First-principles data

A15-type V₃Ge, +2% [111] uniaxial strain / PBEsol / volume: 13.2 Å³ per atom [measured: unstrained V3Ge (Pm-3n): volume 13.48 Å³/atom (diffraction)]